Simulation summary

Task: estimate the DFT (PBEsol) result for Ti2V2Mn [Fmmm, No. 69].
Answer: atomic volume 13.6 Å³ per atom

Task: estimate the PET-OMAD-S (machine-learned potential) result for a N dopant on a C site (NC) in rock-salt NbC (1 in 27).
Answer: substitution energy E_sub -1.38 eV

Q: What does DFT (PBEsol) give for Ca2CdAs2 [Cmc21, No. 36]?
A: The enthalpy of formation is -0.95 eV per atom.

Q: What does DFT (PBEsol) give for a Bi dopant on a Ge site (BiGe) (site 1 of 3) in Sn4Ge3Si3 [Cm, No. 8] (1 in 9)?
A: The length of lattice vector a is 7.356 Å, the unit-cell edge length b is 4.253 Å, the lattice parameter c is 17.43 Å, the average of the 4 shortest interatomic distances from the doping site is 2.824 Å and the relative variation of the volume per atom is 2.328 %.

Q: What does DFT (PBEsol) give for a N dopant on an O site (NO) (4-fold site) in Ba2Sc2O5 [Cm, No. 8] (1 in 20) (remark: doubtful)?
A: The theoretical largest energy gap near the Fermi level is 2.372 eV.

Task: estimate the DFT (PBEsol) result for the (010) surface of Ir3Zn7 [C2/m] (7.7 Å film).
Answer: WF 4.55 eV

Task: estimate the DFT (PBEsol) result for Ba5RhAu2 [Pbam, No. 55].
Answer: Debye temperature (elastic) 124.6 K

Q: What does rev-vdW-DF2 give for FeCo5(110) [P4/mmm, No. 123] (6.9 Å film)?
A: The theoretical band-gap energy is 0.00 eV.

Q: What does DFT (PBEsol) give for HfCoSi2(001) [Cmcm, No. 63] (3.9 Å film) (remark: doubtful)?
A: The electronic DOS in a window of about ±0.2 eV centered on the Fermi energy is 0.801 states/eV per atom.

Task: estimate the HSE06+D3(BJ) result for an As dopant on a S site (As(S)) (site 4 of 4) in WVS2Se2 [P1, No. 1] (1 in 8) (remark: doubtful: the cell isn't fully relaxed).
Answer: substitution energy E_sub 1.99 eV

Task: estimate the MGGAC result for CrPS4 [C2/m].
Answer: maximum local spin moment 2.980 μ_B
As measured, it has an ordered moment of 2.8 μB (for Cr, 3 K, neutron powder diffraction).

Q: What does DFT (PBEsol) give for Zr4Au2ZnHg [Cmmm]?
A: The crystal density is 11.18 g cm⁻³, the average nearest-neighbor distance is 2.975 Å, the mean Zn–neighbor distance (12 nearest neighbors) is 2.988 Å and the mean Hg–neighbor distance (12 nearest neighbors) is 3.006 Å.

Q: What does MACE-MPA-0 (machine-learned potential) give for K2LiBP2 [C2/m, No. 12]?
A: The enthalpy of formation is -0.46 eV per atom.

Task: estimate the r2SCAN+D3(BJ) result for neutral O in an interstitial position (O(i)) in Zr4RhGa [I422, No. 97] (24-atom cell).
Answer: electronic DOS in a window of about ±0.4 eV centered on the Fermi energy 0.930 states/eV per atom

Task: estimate the MACE-MPA-0 (machine-learned potential) result for neutral H in an interstitial position (H(i)) in Hf6FeNi [C2/m, No. 12] (32-atom cell, from the pure elements).
Answer: formation enthalpy -0.61 eV

Q: What does DFT (r2SCAN) give for Cs2GeAs2 [Ibam]?
A: The length of lattice vector a is 7.678 Å, the unit-cell edge length b is 14.68 Å and the lattice parameter c is 6.643 Å.

Q: What does HISS give for the (010) surface of VCoNi2Si5 [Imm2] (7.6 Å film)?
A: The electronic DOS in a window of about ±0.2 eV centered on the Fermi energy is 0.262 states/eV per atom.

Q: What does DFT (r2SCAN) give for a P dopant on a Sb site (P(Sb)) in V6GeSb [Pm-3, No. 200] (1 in 4)?
A: The length of lattice vector a is 4.787 Å, the average of the 12 shortest interatomic distances from the doping site is 2.593 Å and the relative variation of the volume per atom is -2.378 %.

Q: What does OFR2 give for Ta4AuC2P [P-6m2, No. 187]?
A: The electronic DOS in a window of about ±0.4 eV centered on the Fermi energy is 0.367 states/eV per atom.

Q: What does MS1 give for the (100) surface of CrP2 [C2/m] (14.1 Å film)?
A: The WF is 4.56 eV.

Task: estimate the hybrid DFT (HSE06) result for an O dopant on a S site (OS) (5-fold site) in Na2PdS2 [Cmc21, No. 36] (1 in 20).
Answer: substitution energy E_sub 0.30 eV

Q: What does MS0 give for PrCu2P2 [P4/nmm, No. 129]?
A: The electronic DOS in a window of about ±0.4 eV centered on the Fermi energy is 0.438 states/eV per atom, the spin polarization P close to the Fermi level is 56.74 % and the maximum local spin moment is 2.064 μ_B.

Q: What does DFT (r2SCAN) give for WMo3 [Fm-3m, No. 225]?
A: The atomic volume is 15.8 Å³ per atom.

Task: estimate the DFT (PBEsol) result for S substituting for As (next to 1 As) in InAlAs2 [Amm2] (1 in 18).
Answer: length of lattice vector a 15.79 Å, unit-cell edge length b 5.334 Å, lattice parameter c 5.824 Å, avg. dopant–NN distance 2.437 Å and relative variation of the volume per atom -0.359 %

Task: estimate the DFT (r2SCAN) result for CrAl [Imma, No. 74].
Answer: theoretical band-gap energy 0.00 eV

Q: What does HSEsol give for V5Cr4(110) [I4/mmm, No. 139] (6.1 Å film)?
A: The WF is 5.04 eV.

Q: What does HSE06+D3 give for a 2D form of ScClI2 [C2/m, No. 12] (1 layer)?
A: The ionisation energy is 7.08 eV.

Task: estimate the rVV10 result for Sb substituting for Se (site 2 of 4) in 6R-TaSe2 [R3m] (1 in 16).
Answer: electronic DOS in a window of about ±0.4 eV centered on the Fermi energy 0.606 states/eV per atom

Q: What does optPBE-vdW give for a 2D form of CrMnSe4 [P2/m, No. 10] (2 layers)?
A: The cleavage energy Ecl is 0.42 J/m^2.

Task: estimate the optB88-vdW result for K2AgCoH6(11-20) [P-3m1, No. 164] (8.4 Å film).
Answer: ionisation energy 3.54 eV

Task: estimate the DFT (r2SCAN) result for Zr2TiO6(100) [P42/mnm, No. 136] (7.1 Å film).
Answer: conduction band minimum below the vacuum level 4.66 eV

Task: estimate the PET-OMat-S (machine-learned potential) result for HfTi3Si4(010) [Pmc21, No. 26] (10.1 Å film).
Answer: surface energy σ 2.26 J/m^2